Calculated properties

HSE run on Ca2P2O7 (space group No. 12) finished: calculated band gap = 7.17 eV; vs measured: Ca2P2O7 (phase not stated): optical gap 8.3 eV
DD-r2SCANH run on Cd4SnSe5 (space group Imm2) finished: calculated band gap = 1.90 eV
HSE run on Ca2HgNSb (space group No. 123) finished: bulk modulus = 65 GPa
SG4 run on B2 CoGa (space group Pm-3m), at 6 GPa finished: volume = 11.2 Å³/atom; vs measured: CoGa (Pm-3m) at ambient pressure: volume 11.92 Å³/atom (diffraction)
DFT-LDA run on Hf2TiPt9 (space group P-3m1), -2.25% biaxial strain in the (0001) plane, other dimensions held finished: density of states within about 0.4 eV of the Fermi level = 0.453 states/eV per atom
GGA-PBEsol run on SrCuAgSiSSe3 (space group No. 1) finished: volume = 22.4 Å³/atom
GGA-PBEsol run on Mg6ZrSn (space group No. 38) finished: electron-phonon coupling constant λ = 0.401, electrons' mean free path at 300 K = 7.810 nm
GFN1-xTB (tight binding) run on Al4P2AsSb (space group No. 115) (remark: without LO-TO splitting) finished: highest zone-center phonon frequency = 423 cm-1
sX-LDA run on SnTeSe4 (space group No. 12) finished: calculated smallest direct gap = 0.778 eV, hole mass (harmonic mean over directions) = 0.405 m_e
r²SCAN run on Cu2ScAlSe4 (space group No. 121) finished: density = 4.679 g/cm³, mean distance to the nearest neighbour = 2.430 Å, lattice constant a = 5.761 Å, lattice constant c = 11.02 Å, mean distance from the Sc site to its 4 nearest neighbours = 2.587 Å
optB88-vdW run on MgRuGa (space group No. 47), +1.6% biaxial strain in the (100) plane finished: volume = 18.7 Å³/atom
r²SCAN run on Al3NP2 (space group No. 44), at 15 GPa (remark: without LO-TO splitting) finished: highest zone-center phonon frequency = 758 cm-1
PBEsol+SOC run on MgZn3STe3 (space group No. 38) finished: calculated band gap = 0.19 eV
GGA-PBEsol run on Cs3KRb2Au3I3 (space group No. 8) finished: formation energy = -0.86 eV/atom
GAM run on LiPtIn2 (space group No. 225) finished: density of states within about 0.2 eV of the Fermi level = 0.233 states/eV per atom, mean Fermi velocity = 11.74 10⁵ m/s
HSE run on Li2CdSiSe4 (space group No. 82), -0.8% uniaxial strain along [100] finished: lowest optical phonon at the zone centre (negative if imaginary) = 60.66 cm⁻¹
GGA-PBEsol run on Ga3N2P (space group No. 119) finished: formation energy = -0.33 eV/atom
HSE run on ScFeGa5 (space group No. 123) finished: lowest optical phonon at the zone centre (negative if imaginary) = 96.40 cm⁻¹
PET-OMAD-S (machine-learned potential) run on SnSi2Ge3 (space group No. 8), +2% biaxial strain in the (001) plane finished: lowest optical phonon at the zone centre (negative if imaginary) = 65.97 cm⁻¹
PBE0-1/3 run on MgBe4S2Se3 (space group No. 44), on the lattice of CdBe4S2Se3 finished: calculated band gap = 4.76 eV
HSE run on Sc2AlIn3Se6 (space group Cm) (remark: doubtful: the cells may differ in a second way, such as a distortion that only some of them made, so their differences needn't come from the stated change) finished: volume = 26.4 Å³/atom
PET-OMat-S (machine-learned potential) run on CsKZn2P2 (space group P-3m1) finished: shear modulus (Hill average) = 22.97 GPa, Young's modulus (Hill average) = 56.57 GPa, elastic constant C11 = 100.2 GPa, elastic constant C12 = 28.01 GPa, elastic constant C13 = 9.57 GPa, elastic constant C33 = 48.12 GPa
DFT-LDA run on Mg3Mn3Se4Te2 (space group P3m1), +3% biaxial strain in the (0001) plane (remark: not the ground state) finished: net magnetic moment = 1.25 μB/atom
r²SCAN run on CrB-type YSi, -4.5% uniaxial strain along [010] finished: lowest optical phonon at the zone centre (negative if imaginary) = 156.9 cm⁻¹
r²SCAN run on KBrCl2 (space group No. 194) finished: mean electron effective mass = 1.16 m_e
r²SCAN run on Ni4InSb (space group No. 12), on the lattice of Ni4AgSb (remark: without LO-TO splitting) finished: highest zone-center phonon frequency = 274 cm-1
GGA-PBEsol run on RhCuAl4 (space group No. 124) finished: lowest optical phonon at the zone centre (negative if imaginary) = 101.5 cm⁻¹
HSE run on Mg2Sn2Se3Te (space group No. 8), -2% biaxial strain in the (100) plane finished: calculated smallest direct gap = 1.071 eV
PET-OMAD-S (machine-learned potential) run on ordered Si0.5Sn0.125Ge0.375 (space group No. 1) finished: volume = 22.5 Å³/atom
GGA-PBEsol run on In2GaN3 (space group Cmc21) (remark: without LO-TO splitting) finished: highest zone-center phonon frequency = 638 cm-1
HISS run on Ti4C2SnP (space group No. 187) finished: density of states within about 0.2 eV of the Fermi level = 0.238 states/eV per atom
SevenNet-l3i5 (machine-learned potential) run on MgZrPd2 (space group No. 123) finished: lowest optical phonon at the zone centre (negative if imaginary) = 72.35 cm⁻¹